DFT results

| compound | symmetry | experiment | theory | result |
|---|---|---|---|---|
| D022 VNi3 | - | - | BLYP | net magnetic moment μ 0.00 Bohr magnetons per atom |
| alpha′-Ga2S3 | #9 | Ga2S3 (γ, F-43m): zone-centre LO phonon 10.8 THz, or 360 cm⁻¹ (298 K, infrared reflectivity) | B3LYP | highest Γ phonon frequency (with NAC) 421 1/cm |
| CdCl2-type NiI2 | #166 | ordered moment 1.6 μB (for Ni, 4.2 K, neutron diffraction) | r²SCAN | μ_spin(Ni) 1.42 Bohr magnetons |
| hcp Cd | P63/mmc | a = 2.979, c = 5.616 Å (hcp, polycrystal, 298 K, powder x-ray diffraction) | BLYP | unit cell dimension a 3.059 Å; unit-cell edge length c 6.729 Å |